Calculated properties

compound, symmetry, system, functional, remark, net magnetic moment μ [μ_B/atom], experiment
L10 NiFe, P4/mmm, -1% biaxial strain in the (001) plane, DFT-LDA, -, 1.51, "unstrained NiFe (alloy, Fm-3m): saturation moment per atom 1.64 μB (magnetic induction)"
tetragonal CoNiCuAl, "I-4m2, tetragonal", -, DFT-LDA, -, 0.16, -
rhombohedral Bi2FeAlSe6, "R3, rhombohedral", -, HSE, -, 0.50, -
orthorhombic SbVCl4I4, "Pmmm, orthorhombic", "+4.5% shear, axes [100] and [001]", PBE+D3(BJ), -, 0.09, -
orthorhombic Pb2TiRuO6, "Pmm2, orthorhombic", -, r²SCAN, -, 0.20, -
cubic AuMn, "Pm-3m, cubic", -, WC, not the ground state, 2.05, -
tetragonal Fe4Co3Ni, "P4/mmm, tetragonal", "ε_[110] = +1.5%, uniaxial", SCAN, -, 2.30, -
monoclinic TiHf2NbO8, "P2, monoclinic", -, GGA-PBEsol, -, 0.06, -
hexagonal CoCu, "P63/mmc, hexagonal", under biaxial strain of +1.5% in the (0001) plane, DFT-LDA, -, 0.81, -
cubic ErAs, "Fm-3m, cubic", -, TPSS, not the ground state, 1.44, -
RuCo5, P-3m1, -3.6% biaxial strain in the (0001) plane, DFT-LDA, -, 1.21, -
monoclinic HfTi2VO8, "P2, monoclinic", "ε_[010] = -2%, uniaxial", GGA-PBE, -, 0.08, -
Nd2FeO4, I4/mmm, -, GGA-PBE, -, 1.36, -
tetragonal Co8Sb3As, "P4mm, tetragonal", -, GGA-PBEsol, -, 0.43, -
orthorhombic Ru3Co5, "Pmm2, orthorhombic", -, GGA-PBE, -, 0.76, -
EuLaNiGa7, P4mm, -, PBE+U, -, 0.70, -